DFT results

Formula  Space group  System  measured  Method  Remark  Result
Sn2Ge2STe3  R3m  -  -  HSE  -  calculated widest gap near the Fermi level 0.601 eV; calculated gap between filled and empty levels 0.601 eV
rutile SnO2  -  Na-on-Sn substitution, with 25% sodium  undoped SnO2 (rutile, P42/mnm): band gap 3.5 eV  WC  -  calculated widest gap near the Fermi level 1.104 eV; calculated gap between filled and empty levels 0.000 eV
RbAg3Se2  P-3m1  neutral interstitial Se, 36-site supercell  -  RS-DDH  doubtful: the run may have ended in a false, metastable or unconverged electronic or spin state  calculated widest gap near the Fermi level 1.790 eV; calculated gap between filled and empty levels 0.000 eV; net spin moment of the cell 0.500 μB; largest spin moment on one atom 0.165 μB
Ag2GeS3  Cmc21  Re substituting for Ge, 25% Re  undoped Ag2GeS3 (Cmc21): band gap 1.98 eV (optical absorption edge)  HSE  -  calculated widest gap near the Fermi level 1.008 eV; calculated gap between filled and empty levels 1.008 eV; net spin moment of the cell 1 μB; largest spin moment on one atom 0.532 μB
ZnGa2O4 spinel  -  Hf-on-Zn substitution, with 25% hafnium  -  HSE  -  calculated widest gap near the Fermi level 3.470 eV; calculated gap between filled and empty levels 0.000 eV
Ga2O3  R3m  neutral O vacancy (site 3 of 3), 35-atom cell  undoped Ga2O3 (C2/m): band gap 4.9 eV (bulk)  HSE  -  calculated widest gap near the Fermi level 2.267 eV; calculated gap between filled and empty levels 1.798 eV
alpha-CdP2  -  W-on-Cd substitution, 1 out of 8  undoped CdP2 (P43212): band gap 2.06 eV (single crystal, 300 K)  DD-PBE0  -  calculated widest gap near the Fermi level 0.686 eV; calculated gap between filled and empty levels 0.686 eV
Ti2Ru3Sb2  R3m  -  -  B3LYP  -  calculated widest gap near the Fermi level 1.507 eV; calculated gap between filled and empty levels 1.507 eV
FrTl2Cl3  I4/mmm  neutral Cl vacancy (next to 1 Fr and 5 Tl), 30-site supercell  -  HSE  -  calculated widest gap near the Fermi level 2.915 eV; calculated gap between filled and empty levels 0.738 eV; net spin moment of the cell 1 μB; largest spin moment on one atom 0.115 μB
Ca3Co2O6  R-3c  -  ordered moment 5.1 μB (rhombohedral, single crystal, for Co, single-crystal magnetization); Ca3Co2O6 (R-3c): band gap 1.55 eV (film, 100 nm, optical absorption)  HSE  -  calculated widest gap near the Fermi level 2.288 eV; calculated gap between filled and empty levels 2.288 eV; largest spin moment on one atom 3.091 μB
Cd2SnBr6  C2/m  In substituting for Cd, 1 in 8  -  PBE0  doubtful  calculated widest gap near the Fermi level 1.658 eV
KTl4Br5  Immm  Se-on-Br substitution (site 1 of 3), 1 out of 15  -  HSE  -  calculated widest gap near the Fermi level 2.689 eV; calculated gap between filled and empty levels 0.000 eV
RbTe  Pbam  neutral interstitial Te, 32-site supercell  -  HSE  -  calculated widest gap near the Fermi level 1.691 eV; calculated gap between filled and empty levels 1.691 eV
RbZn2BO3Cl2  R32  Ge-on-B substitution, 1 out of 4  undoped RbZn2BO3Cl2 (R32): optical gap 6.25 eV (UV absorption edge)  r²SCANh  doubtful  calculated widest gap near the Fermi level 2.241 eV
ZnAl2SnO6  R3  Pb-on-Sn substitution, 1 out of 4  -  AM05  -  calculated widest gap near the Fermi level 2.149 eV; calculated gap between filled and empty levels 2.149 eV
InAlSe3  -  sheet  -  HSEsol  -  calculated widest gap near the Fermi level 1.794 eV; calculated gap between filled and empty levels 1.794 eV
RbBe4As3  P4/mmm  neutral As vacancy (4-fold site), 32-site supercell  -  r²SCAN+D3(BJ)-ATM  -  calculated widest gap near the Fermi level 0.977 eV; calculated gap between filled and empty levels 0.000 eV
AgRhGeS4  Imma  -  -  HSE  -  calculated widest gap near the Fermi level 1.614 eV; calculated gap between filled and empty levels 1.614 eV
rhombohedral KNbO3  R3m  Co-on-Nb substitution, 1 out of 7  -  GGA-PBEsol  doubtful  calculated widest gap near the Fermi level 0.800 eV
CdHgZnS3  P21  Sn substituting for Hg, 1 in 6  -  HSE  -  calculated widest gap near the Fermi level 1.097 eV; calculated gap between filled and empty levels 1.097 eV
tetragonal WO3  P4/ncc  Al-on-W substitution, 1 out of 8  undoped WO3 (phase not stated): band gap 2.8 eV (orthorhombic)  HSE  doubtful  calculated widest gap near the Fermi level 0.577 eV
α-AgGaO2  -  Au-on-Ga substitution, 1 out of 7  undoped AgGaO2 (α, delafossite, R-3m): band gap 2.38 eV  HSE  -  calculated widest gap near the Fermi level 1.687 eV; calculated gap between filled and empty levels 1.687 eV; net spin moment of the cell 2 μB; largest spin moment on one atom 0.887 μB
CaAl2S2Se2  Cccm  neutral Al vacancy, 56-site supercell  -  HSE  -  calculated widest gap near the Fermi level 1.524 eV; calculated gap between filled and empty levels 1.029 eV; net spin moment of the cell 1 μB; largest spin moment on one atom 0.483 μB
LaH6P3O12  P3  -  -  DSH  -  calculated widest gap near the Fermi level 10.02 eV; calculated gap between filled and empty levels 10.02 eV
ordered Ga0.75Al0.25N  I-42m  -  Ga0.75Al0.25N (alloy, P63mc): band gap 3.95 eV (film, 106 nm, 300 K, spectroscopic ellipsometry)  HSE  -  calculated widest gap near the Fermi level 3.640 eV; calculated gap between filled and empty levels 3.640 eV
ZnGeO3  Pnma  Si substituting for Ge, 1 in 8  -  HISS  -  calculated widest gap near the Fermi level 5.283 eV; calculated gap between filled and empty levels 5.283 eV
In2Ga2Al3N7  Cm  Ge-on-Al substitution (site 3 of 3), 1 out of 6  -  r²SCAN+D3(BJ)-ATM  -  calculated widest gap near the Fermi level 1.351 eV; calculated gap between filled and empty levels 0.000 eV
Ba3NiO4  R-3c  -  -  DD-r²SCANH  -  calculated widest gap near the Fermi level 4.109 eV; calculated gap between filled and empty levels 4.109 eV; largest spin moment on one atom 1.573 μB
ordered ZnS0.5Se0.5  Pm  neutral S on the Se site (site 3 of 3), 24-site supercell  -  r²SCAN+rVV10  -  calculated widest gap near the Fermi level 2.131 eV; calculated gap between filled and empty levels 2.131 eV
ordered Ga0.25Al0.75As  Cm  neutral Al on the As site (site 1 of 8), 32-site supercell  undoped Ga0.25Al0.75As (alloy, F-43m): band gap 2.0 eV (300 K, indirect, Schottky barrier photoresponse)  HSE  doubtful  calculated widest gap near the Fermi level 0.387 eV; net spin moment of the cell 0.500 μB; largest spin moment on one atom 0.097 μB
Ca3V2O8  C2/m  -  Ca3V2O8 (R3c): optical gap 3.55 eV (powder, UV-vis diffuse reflectance onset)  SOGGA  -  calculated widest gap near the Fermi level 3.493 eV; calculated gap between filled and empty levels 3.493 eV
CuSO4  -  neutral O vacancy (2-fold site) in a sheet, 24-atom cell  -  HSE  doubtful  calculated widest gap near the Fermi level 2.721 eV